| Crystal | Space group | Functional | Remark | Result | experiment |
|---|---|---|---|---|---|
| Ca2Dy15I16Cl31 | #1 | optB86b-vdW | - | crystallographic density D_x 4.33 g cm⁻³; energy above the convex hull of competing phases 66 meV atom⁻¹ | - |
| HfCdB | #164 | r2SCAN+rVV10 | - | net magnetization 0.00 μB per atom | - |
| LaTh3CN3 | #221 | hybrid DFT (HSE06) | - | ΔH_f -1.28 eV per atom | - |
| Ru3SeS5 | #4 | DFT (r2SCAN) | - | net magnetization 0.00 μB per atom | - |
| SrBeSi | P63/mmc | DFT (r2SCAN) | - | V/N 21.6 Å³/atom | - |
| KCaSF | Pnma | hybrid DFT (HSE06) | - | calculated direct gap E_g^dir 4.06 eV | - |
| BaLaPt2Si6 | P4mm | DFT (r2SCAN) | - | V/N 19.0 Å³/atom | - |
| PbNbF6 | #166 | hybrid DFT (HSE06) | - | calculated direct gap E_g^dir 2.27 eV | - |
| EuZnIn12Se7S7 | R3 | r2SCAN+rVV10 | - | bulk modulus K 25 GPa | - |
| Ca3Hf5C5O3 | P4/mmm | DFT (PBEsol) | - | ΔH_f -1.69 eV per atom | - |
| NaBa3Cu5Ag | #11 | DFT (r2SCAN) | - | crystallographic density D_x 5.35 g cm⁻³; cohesive energy 2.93 eV per atom; Fermi-level density of states 0.403 per eV per atom | - |
| In2AlN3 | #9 | r2SCAN+rVV10 | - | G-modulus 75 GPa; Young's modulus E 195 GPa | - |
| Ti2Ir3Al | #12 | DFT (r2SCAN) | - | energy above the convex hull of competing phases 25 meV atom⁻¹; Fermi-level density of states 0.37 per eV per atom | - |
| Ir4Ga8B | #142 | DFT (r2SCAN) | - | G-modulus 85 GPa; Young's modulus E 220 GPa | - |
| Ba2Sc5Pt4Sb5S2 | #119 | DFT (r2SCAN) | - | bulk modulus K 80 GPa | - |
| ThGe | #194 | DFT (r2SCAN) | - | V/N 28.1 Å³/atom | ThGe (Fm-3m): volume 27.45 Å³/atom (diffraction) |
| SrCd2As2 | #164 | DFT (r2SCAN) | - | net magnetization 0.00 μB per atom | - |
| CdIn2SnN4 | #26 | r2SCAN+rVV10 | - | V/N 15.5 Å³/atom | - |
| Bi10MnTe7 | #156 | hybrid DFT (HSE06) | - | calculated bandgap energy 0.00 eV | - |
| Tm6MgS8 | #225 | DFT (r2SCAN) | 4f moments left out | net magnetization 0.00 μB per atom | - |
| Cs2Cu2MgI3Br3 | P21/m | hybrid DFT (HSE06) | - | calculated bandgap energy 3.18 eV | - |
| LiRh3Ga2 | #187 | DFT (r2SCAN) | - | crystallographic density D_x 9.27 g cm⁻³; energy above the convex hull of competing phases 273 meV atom⁻¹; cohesive energy 4.35 eV per atom; Fermi-level density of states 0.76 per eV per atom | - |
| ZnSiF6 | #148 | r2SCAN+rVV10 | - | crystallographic density D_x 4.05 g cm⁻³; energy above the convex hull of competing phases -46 meV atom⁻¹; cohesive energy 4.60 eV per atom | - |
| pyrochlore Nd2Hf2O7 | - | DFT (r2SCAN) | - | ΔH_f -3.83 eV per atom | - |